ZrBr2I2 in No. 2, vanadium incorporated on the Zr sublattice, 1 of 6 replaced / HSE06+D3(BJ) / calculated electronic gap between occupied and empty levels: 1.500 eV / total spin magnetic moment of the cell: 1 μB / largest single-site spin moment (m_max): 1.221 μB
InGaZnO4 in No. 160, point defect Bi_In, 1 of 4 replaced / TPSSh / calculated maximum gap around the Fermi energy: 1.944 eV / calculated electronic gap between occupied and empty levels: 1.944 eV; vs expt.: undoped InGaZnO4 (R-3m): band gap 3.27 eV (powder, optical gap)
CdCN2 in No. 166, point defect Pt_Cd, 1 of 16 replaced / r2SCAN+rVV10 / total spin magnetic moment of the cell: 2 μB / largest single-site spin moment (m_max): 1.171 μB
TeP2O6F2 in No. 147 / rev-vdW-DF2 / effective mass of electrons: 1.17 m₀
TaW2 in No. 12 / DFT-PBEsol / enthalpy of formation: -0.1 eV/atom
Zr3RuRh2(10-10) surface in No. 164, film thickness 11.9 Å / PET-OMAD-S (machine-learned potential) / surface energy γ: 1.7 J m-2
CsKS in P4/nmm, neutral Cs vacancy, 24-atom cell / DFT-r2SCAN / total spin magnetic moment of the cell: 0.999 μB / largest single-site spin moment (m_max): 0.139 μB
Al8C3N4 in No. 166, point defect H_C (4-fold site), 1 of 9 replaced / DFT-r2SCAN / N(E) within ~0.4 eV of E_F: 0.036 states/eV per atom
Cs2La2Bi2Se in No. 139 / DFT-PBEsol (remark: doubtful: it relaxed to a cell whose proportions differ from the given one's by over 8%) / V/N: 44 Å^3/atom
Si4C3Sn(11-20) surface in No. 160, film thickness 5.0 Å / DFT-PBEsol / surface energy γ: 1.5 J m-2
ordered In0.25Ga0.75P0.25Sb0.75 in No. 38 / HISS / calculated maximum gap around the Fermi energy: 0.970 eV / calculated electronic gap between occupied and empty levels: 0.970 eV
LaNi2In in No. 194 / GAM / N(E) within ~0.2 eV of E_F: 0.824 states/eV per atom
Cu8GaAl2(100) surface in No. 2, film thickness 7.1 Å / DFT-HSE06 (remark: doubtful) / N(E) within ~0.2 eV of E_F: 0.316 states/eV per atom
CaPd2InGa(100) surface in No. 129, film thickness 4.3 Å / DFT-PBEsol (remark: doubtful) / work function φ: 3.9 eV
Rb2NaMnH6 in No. 164, neutral point defect V_Rb, calculated in a cell of 60 atoms / TASK / total spin magnetic moment of the cell: 23 μB
PbSnSe2(100) surface in No. 65, film thickness 10.6 Å / PET-OMAD-S (machine-learned potential) / surface energy γ: 0.5 J m-2